{"compound": "Pb6S5Se (010)", "space_group": "C2/m", "system": "12.6 Å film", "method": "RPBE", "theoretical direct band gap [eV]": 1.096}
{"compound": "BiSbTe3", "space_group": "R3m", "system": "sheet, 2 layers", "method": "HSE06@PBE", "theoretical direct band gap [eV]": 0.728}
{"compound": "K2Sb2HfS6 (10-10)", "space_group": "P-3", "system": "17.6 Å film", "method": "B3LYP+D3(BJ)", "theoretical direct band gap [eV]": 2.702}
{"compound": "Zr2Rh2BiSb (11-20)", "space_group": "R3m", "system": "4.5 Å film", "method": "revPBE", "theoretical direct band gap [eV]": 0.447}
{"compound": "alpha-quartz SiO2", "space_group": "P3221", "method": "HSE06@PBE", "theoretical direct band gap [eV]": 7.835, "expt.": "SiO2 (P42/mnm): optical gap = 8.75 eV (single crystal, 290 K, optical absorption threshold)"}
{"compound": "Ca3BN3", "space_group": "P4/mmm", "system": "(110) surface, 12.6 Å film", "method": "PBE0@PBE", "theoretical direct band gap [eV]": 2.416}
{"compound": "ordered Si0.5Ge0.5 (001)", "space_group": "Pmma", "system": "22.0 Å film, hydrogen-capped", "method": "HSE06@PBE", "theoretical direct band gap [eV]": 1.234}
{"compound": "Rb2S", "system": "(111) film, about 9 Å thick", "method": "HSE06@PBE", "theoretical direct band gap [eV]": 2.760}
{"compound": "GeSiN2O", "space_group": "P21", "method": "DFT (LDA)", "theoretical direct band gap [eV]": 3.981}
{"compound": "ZrO2", "space_group": "P42/nmc", "method": "HSE06@PBE", "theoretical direct band gap [eV]": 6.190, "expt.": "ZrO2 (tetragonal, P42/nmc): smallest direct gap = 5.87 eV (film, nanostructure, 5 nm layers in Al2O3 nanolaminate, Al2O3 absorption subtracted, optical transmission and reflection)"}
{"compound": "SnGeO4", "space_group": "P21/c", "system": "(010) surface, 9.3 Å film", "method": "hybrid DFT (HSE06)", "theoretical direct band gap [eV]": 3.391}
{"compound": "chalcopyrite ZnGeAs2", "method": "DFT (LDA)", "theoretical direct band gap [eV]": 0.225, "expt.": "band gap = 1.15 eV (chalcopyrite, at Γ)"}
{"compound": "Ag4WO4 (001)", "space_group": "I4/mmm", "system": "7.3 Å film", "method": "HSE06@PBE", "theoretical direct band gap [eV]": 0.744}
{"compound": "PbF2 (001)", "space_group": "P212121", "system": "8.0 Å film", "method": "HSEsol", "theoretical direct band gap [eV]": 5.943, "expt.": "bulk PbF2 (CaF2 type, Fm-3m): band gap = 5.0 eV (approximate)"}
{"compound": "TiSn2S6", "space_group": "C2/m", "system": "sheet, 1 layer", "method": "DFT (LDA)", "theoretical direct band gap [eV]": 0.843}
{"compound": "InGa2PAs2 (11-20)", "space_group": "P3m1", "system": "10.3 Å film", "method": "PBE0", "theoretical direct band gap [eV]": 2.289}
{"compound": "ordered In0.8Al0.2P", "space_group": "R3m", "method": "DFT (PBE)", "theoretical direct band gap [eV]": 0.768, "expt.": "In0.8Al0.2P (P63mc): band gap = 1.8 eV (nanostructure, 300 K, broad cathodoluminescence peak assigned to the shell)"}
{"compound": "MgAl2N2", "space_group": "R-3m", "method": "hybrid DFT (HSE06)", "theoretical direct band gap [eV]": 2.452}
{"compound": "Al4N3F3 (100)", "space_group": "C2", "system": "8.2 Å film", "method": "DFT (PBE)", "theoretical direct band gap [eV]": 2.438}
{"compound": "ordered MgSn0.5Si0.5N2", "space_group": "I-4", "method": "hybrid DFT (HSE06)", "theoretical direct band gap [eV]": 3.734}
{"compound": "GaTeCl", "space_group": "Pnnm", "method": "HSE06@PBE", "theoretical direct band gap [eV]": 2.917}
{"compound": "ordered Sn0.5Si0.5O2 (010)", "space_group": "P21/c", "system": "4.6 Å film", "method": "hybrid DFT (HSE06)", "theoretical direct band gap [eV]": 3.736}
{"compound": "antifluorite Li2Te (311)", "system": "11.8 Å film", "method": "HSE06@PBE", "theoretical direct band gap [eV]": 3.047}
{"compound": "cuprite-type Ag2O (111)", "system": "8.3 Å film", "method": "DFT (r2SCAN)", "theoretical direct band gap [eV]": 0.722, "expt.": "bulk Ag2O (Pn-3m): band gap = 1.2 eV (approximate value)"}